First-principles data

formula & symmetry & case & measured & method & remark & result \\
\hline
Ba2 O6 Ti1 Zr1 & P4/mmm, No. 123 & +1% (001) biaxial strain & - & PW91 & - & CBM effective mass 0.65 mₑ \\
Mo1 S8 Ti1 W2 & P3m1, No. 156 & [11-20] axis strained by +3%, remaining dimensions unchanged & - & PBE+D3(BJ) & - & elastic strain energy 9.657 meV per atom; σ_uniaxial (tensile > 0) 5.913 GPa \\
S3 Se1 W2 & Pmm2, No. 25 & - & - & GFN1-xTB (tight binding) & - & mean atomic volume 17 Å^3/atom \\
Al1 Ga1 In1 N3 & P3m1, No. 156 & - & - & LDA & doubtful: it includes the strain energy of another functional's geometry & formation energy from the elements -1.0 eV atom⁻¹ \\
S5 Ta1 V1 & I4mm, No. 107 & - & - & PBE & - & DOS near E_F (about ±0.2 eV) 0.605 states/eV per atom \\
GeCr2SiS6 & R3 & - & - & rVV10 & not the ground state & lowest q = 0 optical phonon frequency ν_opt (minus sign if imaginary) 125.2 cm-1 \\
Mg1 O2 Zn1 & P3m1, No. 156 & -0.5% (0001) biaxial strain & - & PW91 & - & harmonic mean of the directional hole effective masses 0.856 mₑ; elastic strain energy 0.404 meV per atom; average in-plane stress (tensile positive) -1.092 GPa \\
B1 Ga1 N1 P1 & P3m1, No. 156 & - & - & rev-vdW-DF2 & - & formation energy from the elements -0.4 eV atom⁻¹ \\
As6 Ga7 P1 & R3, No. 146 & - & - & GFN1-xTB (tight binding) & - & bulk modulus K 57 GPa \\
In3 Pb2 Se2 & R-3m, No. 166 & - & - & MACE-MPA-0 (machine-learned potential) & doubtful: it relaxed to a cell whose proportions differ from the given one's by over 8% & mean atomic volume 29 Å^3/atom \\
Hf1 O4 Si1 & F-43m, No. 216 & - & - & PBE & - & Poisson's ratio (Voigt–Reuss–Hill average) 0.404; longitudinal acoustic velocity (polycrystalline average) 6.479 km/s; aggregate shear-wave velocity V_S 2.598 km/s; Debye temperature from elastic constants 307.5 K \\
Bi3 Ga1 In2 S9 & - & two-dimensional crystal & - & HSEsol & doubtful & electron affinity χ 4.5 eV \\
Sm2YCdZn4 & R-3m & - & - & LDA & - & DOS near E_F (about ±0.2 eV) 2.448 states/eV per atom; spin polarization near the Fermi level 76.41 %; maximum site-projected spin moment 5.448 μ_B \\
Cu3 In1 O7 Sr2 & Pmmm, No. 47 & P = 8 GPa & - & r2SCAN & - & mean atomic volume 12 Å^3/atom \\
C1 Cr2 Hf1 N2 & I4/mmm, No. 139 & - & - & MACE-MPA-0 (machine-learned potential) & not the ground state & mean atomic volume 10 Å^3/atom \\
Fe2 K1 Sb2 & I4/mmm, No. 139 & - & - & PBE & - & net spin moment 0.8 μB per atom \\
Br1 Ca1 Sb1 & Fmmm, No. 69 & - & - & PET-MAD-S 1.6 (machine-learned potential) & - & mean atomic volume 29 Å^3/atom \\
As2 Co1 Mn1 Sb2 & Pm, No. 6 & P = 4 GPa & - & r2SCAN & - & DOS near E_F (about ±0.2 eV) 0.360 states/eV per atom; spin polarization near the Fermi level -38.10 %; maximum site-projected spin moment 2.445 μ_B \\
Al5P4As & Imm2 & -1% uniaxial strain along [100] & - & r2SCAN & - & calculated band gap E_g 1.7 eV \\
Hf1 O3 Zn1 & R3c, No. 161 & -1% (11-20) biaxial strain & - & PBE & - & elastic strain energy 2.243 meV per atom; average in-plane stress (tensile positive) -2.818 GPa \\
Al2 La1 O6 Y1 & R32, No. 155 & - & - & PBE & doubtful: it includes the strain energy of another functional's geometry & formation energy from the elements -3.2 eV atom⁻¹ \\
rock-salt InSb & Fm-3m, No. 225 & +1.5% (001) biaxial strain, out-of-plane dimension fixed & - & LDA & - & lowest q = 0 optical phonon frequency ν_opt (minus sign if imaginary) 92.12 cm-1 \\
Fe2 O9 Se3 & P6_3/m, No. 176 & - & - & LDA+U & not the ground state & net spin moment 0.7 μB per atom \\
As3 In4 Sb1 & Amm2, No. 38 & - & - & PBEsol & - & mean atomic volume 30 Å^3/atom \\
ZrGeSi2N4O2 & P1 & - & - & LAK & doubtful & CBM effective mass 1.08 mₑ \\
rock-salt YSb & Fm-3m, No. 225 & - & - & r2SCAN & without LO-TO splitting & highest phonon wavenumber at q = 0 (without LO–TO splitting) 159 cm-1 \\
Co1 Fe2 Ni4 Pt1 & Pmmm, No. 47 & [100]–[010] shear strain: +2.25% & - & EAM (force field) & - & elastic strain energy 1.829 meV per atom; tangential stress 2.296 GPa \\
orthorhombic PdSi & - & - & - & LAK & - & electronic density of states at the Fermi level N(E_F) 0.218 states/eV per atom \\
Cs4 F1 P1 & Pmn2_1, No. 31 & +4.5% (001) biaxial strain & - & MACE-MPA-0 (machine-learned potential) & doubtful: it relaxed to a cell whose proportions differ from the given one's by over 8% & mean atomic volume 53 Å^3/atom \\
B2 Cu3 Ni2 Pd5 & F-43m, No. 216 & - & - & PBE & - & net spin moment 0.0 μB per atom \\
La4Pb3 & I-43d & - & volume 33.81 Å³/atom (diffraction) & PET-OMat-S (machine-learned potential) & - & mean atomic volume 35 Å^3/atom \\
Si1 Sn1 & R-3m, No. 166 & - & - & GFN1-xTB (tight binding) & - & C44 12.67 GPa; Poisson's ratio (Voigt–Reuss–Hill average) 0.364; Vickers hardness (empirical model) 2.384 GPa; longitudinal acoustic velocity (polycrystalline average) 4.000 km/s; aggregate shear-wave velocity V_S 1.852 km/s; Debye temperature from elastic constants 208.4 K \\